{"compound": "TiMo", "space_group": "Cmmm", "system": "(010) surface, 11.6 Å film", "method": "revPBE", "E_vac − E_F [eV]": 3.97}
{"compound": "niobium tungsten selenide NbWSe4", "space_group": "No. 8", "system": "ultrathin sheet, 1 layer", "method": "DFT-LDA", "E_vac − E_F [eV]": 5.61}
{"compound": "fcc platinum", "system": "(001) facet, 9.8 Å film", "measured": "Pt (Fm-3m): work function = 5.64 eV (polycrystal, photoelectric effect)", "method": "GGA-PBE", "E_vac − E_F [eV]": 5.48}
{"compound": "body-centered cubic molybdenum", "system": "(001) facet, 9.5 Å film", "measured": "work function = 4.4 eV (single crystal, (001) face)", "method": "WC", "E_vac − E_F [eV]": 3.91}
{"compound": "4H-niobium(IV) selenide", "system": "ultrathin sheet, 2 layers", "measured": "NbSe2 (P63/mmc): work function = 5.9 eV", "method": "LDA+SOC", "E_vac − E_F [eV]": 5.87}
{"compound": "hafnium titanium carbide Hf2TiC3", "space_group": "No. 65", "system": "(010) facet, 20.3 Å film", "method": "GGA-PBEsol", "E_vac − E_F [eV]": 4.28}
{"compound": "titanium monoaluminide", "space_group": "No. 12", "system": "(001) facet, 4.3 Å film", "method": "DFT-LDA", "E_vac − E_F [eV]": 4.02}
{"compound": "cobalt nickel silicide CoNi2Si6", "space_group": "No. 71", "system": "(100) facet, 5.7 Å film", "method": "GGA-PBE", "E_vac − E_F [eV]": 4.88}
{"compound": "hcp Al", "space_group": "P63/mmc", "system": "(0001) surface, 7.0 Å film", "measured": "Al (phase not stated): work function = 4.25 eV (in vacuum)", "method": "GGA-PBE", "E_vac − E_F [eV]": 3.94}
{"compound": "C40 vanadium disilicide", "space_group": "No. 181", "system": "(0001) facet, 10.6 Å film", "measured": "VSi2 (P6222): work function = 3.2 eV (298 K)", "method": "GGA-PBEsol", "E_vac − E_F [eV]": 4.07}
{"compound": "potassium manganese sulfide KMnS2", "space_group": "No. 15", "system": "(001) facet, 7.3 Å film", "method": "GGA-PBE", "E_vac − E_F [eV]": 4.51}
{"compound": "PtNiGeSi", "space_group": "P21/m", "system": "(010) surface, 5.3 Å film", "method": "r²SCAN", "E_vac − E_F [eV]": 4.79}
{"compound": "ordered W0.5Mo0.5O3", "space_group": "No. 38", "system": "ultrathin sheet, 2 layers", "method": "DFT-LDA", "remark": "doubtful", "E_vac − E_F [eV]": 8.27}
{"compound": "AgCuAl2", "space_group": "R3m", "system": "(11-20) surface, 8.6 Å film", "method": "vdW-DF", "E_vac − E_F [eV]": 3.93}
{"compound": "InSbTe3", "space_group": "No. 160", "system": "ultrathin sheet, 2 layers", "method": "DFT-LDA", "remark": "doubtful", "E_vac − E_F [eV]": 4.83}
{"compound": "Co-Pd compound CoPd", "space_group": "No. 164", "system": "(10-10) facet, 4.5 Å film", "method": "r²SCAN", "E_vac − E_F [eV]": 4.96}